formula & symmetry & theory & remark & result & expt. \\
\hline
tetragonal LiTl₂AgTe₄ & I4̄, no. 82 & r2SCAN+rVV10 & - & computed minimum vertical gap between the valence and conduction bands 0.42 eV; computed band gap including spin-orbit coupling 0.18 eV & - \\
hexagonal Ca₃Ag₃SbAs₂ & P6̄2m, no. 189 & r²SCAN & - & shear elastic modulus 38.1 GPa; Young's modulus (Y) 95.3 GPa; transverse contraction ratio 0.25; mass per unit volume 5.88 g/cm^3; bulk modulus (K) 63.3 GPa; universal anisotropy index A^U 0.03 & - \\
tetragonal Th₂Ge & I4/mcm, no. 140 & r²SCAN & - & computed band gap including spin-orbit coupling 0.00 eV & - \\
monoclinic Zr₃Zn₂Al₄ & C2/m, no. 12 & r²SCAN & - & Zr 4d contribution to N(EF) in states per eV per Zr atom 0.63; Zn 3d contribution to N(EF) in states per eV per Zn atom 0.013; Al 3p contribution to N(EF) in states per eV per Al atom 0.10 & - \\
Fe5Al4 & I4/mmm & r²SCAN & - & magnetization M 1.4 μB per atom & - \\
In2S3 & Fddd & r²SCAN & - & bandgap pressure coefficient αP -36.3 meV/GPa; computed band-gap deformation potential dE_g/d ln V 1.87 eV; computed volume deformation potential of the minimum direct band gap 0.20 eV; bulk modulus (K) 51.4 GPa & In2S3 (I41/amd): bulk modulus = 63 GPa (powder, high-pressure X-ray diffraction); In2S3 (spinel, Fd-3m): pressure slope of the gap = 76 meV/GPa (298 K, indirect gap, optical absorption) \\
NbIrSe4 & Cm & r2SCAN+rVV10 & - & mean atomic volume 22 Å³/atom & - \\
ErCrO4 & I4122 & r2SCAN+U & - & mean Cr spin magnetic moment including the spin polarization it induces 1 μB & - \\
monoclinic KEuGeS₄ & P2₁, no. 4 & r2SCAN+rVV10 & - & germanium 4s band centre (filled states only, Fermi level at zero) -9.78 eV; per-atom electron population of the occupied Ge(4p) states 2.2; per-atom electron population of the occupied S(3p) states 4.7; sulfur 3p band centre (filled states only, Fermi level at zero) -1.84 eV & - \\
rhombohedral YScAsSe & R3m, no. 160 & r²SCAN & - & 450 nm reflectance 33 %; 550 nm reflectance 27 %; 633 nm reflectance 26 %; 650 nm reflectance 26 % & - \\
orthorhombic La₅P₄Te & Immm, no. 71 & r2SCAN+rVV10 & metallic, and in good metals electrons carry most of the heat & B/G 1.68; longitudinal wave velocity 4.95 km/s; vt 2.85 km/s; average acoustic velocity 3.17 km/s; Debye temperature θD 308 K; minimum lattice thermal conductivity 0.63 W/m·K & - \\
C20H20Br4O8 & P-1 & r2SCAN+rVV10 shifted to the HSE06 gap & - & computed blueshift of the absorption onset from the bandgap 0.00 eV; E_onset (direct absorption, α = 10/μm) 2.25 eV; 589 nm absorption coefficient due to k-conserving transitions 0.00 per μm; ideal solar cell efficiency for a 0.5 μm thick absorber with direct absorption only 13.5 % & - \\
tetragonal CrCoRh₄Ga₂ & P4/mmm, no. 123 & r²SCAN & - & maximum ρλ over the transport axes 28.7 ×10⁻¹⁶ Ω m²; current spin polarization 30 % & - \\
monoclinic Rb₃Sr₂PuO₆ & C2/m, no. 12 & r2SCAN+U & - & depth of the opposite-spin VBM below the overall VBM 0.79 eV; energy of the other spin channel's band edge above the conduction band minimum 0.41 eV & - \\
orthorhombic strontium monosilicide & Pnma, no. 62 & r²SCAN & - & bulk modulus 48 GPa & - \\
monoclinic Ag₂In₂TeS₃ & C2, no. 5 & r2SCAN+rVV10 & - & mean atomic volume 26 Å³/atom & - \\
hexagonal TmAgSi & P6̄2m, no. 189 & r²SCAN & - & absorptive part of the interband relative permittivity at 3 eV 20; absorptive part of the interband relative permittivity at 5 eV 7.9 & - \\
ScRu2 & P63/mmc & r²SCAN & - & 450 nm reflectance 61 %; 550 nm reflectance 64 %; 633 nm reflectance 68 %; 650 nm reflectance 69 % & - \\
rhombohedral K₃LiPa₃Se₈ & R3̄m, no. 166 & r2SCAN+rVV10 & - & ⟨V_Bader⟩(K) 22.1 Å³; ⟨V_Bader⟩(Li) 4.3 Å³; ⟨V_Bader⟩(Pa) 21.6 Å³; ⟨V_Bader⟩(Se) 40.2 Å³ & - \\
BaPt2In2 & I4/mmm & r²SCAN & - & absorption cross section per unit volume of a small sphere in water from 400 to 700 nm 27 μm²/μm³; absorption cross section per unit volume of a small sphere in water from 700 to 1350 nm 5.3 μm²/μm³ & - \\
orthorhombic Ca₂GaBi₂ & Cmc2₁, no. 36 & r2SCAN+rVV10 & - & Ca 3d contribution to N(EF) in states per eV per Ca atom 0.095; Ga 4s contribution to N(EF) in states per eV per Ga atom 0.14; Ga 4p contribution to N(EF) in states per eV per Ga atom 0.098; Bi 6s contribution to N(EF) in states per eV per Bi atom 0.015; Bi 6p contribution to N(EF) in states per eV per Bi atom 0.097 & - \\
orthorhombic CdSnSbP & I2₁2₁2₁, no. 24 & r2SCAN+rVV10 & - & antimony 5s band centre (filled states only, valence band top at zero) -9.18 eV; per-atom electron population of the occupied Sb(5p) states 3.8; antimony 5p band centre (filled states only, valence band top at zero) -2.36 eV; per-atom electron population of the occupied P(3p) states 4.1; phosphorus 3p band centre (filled states only, valence band top at zero) -2.94 eV & - \\
monoclinic LaWO₄F & C2/m, no. 12 & r²SCAN & - & ⟨V_Bader⟩(La) 18.1 Å³; ⟨V_Bader⟩(W) 11.9 Å³; ⟨V_Bader⟩(F) 17.7 Å³; ⟨V_Bader⟩(O) 18.2 Å³ & - \\
CsKCdCl4 & P21/m & r2SCAN+rVV10 & - & mean atomic volume 33 Å³/atom & - \\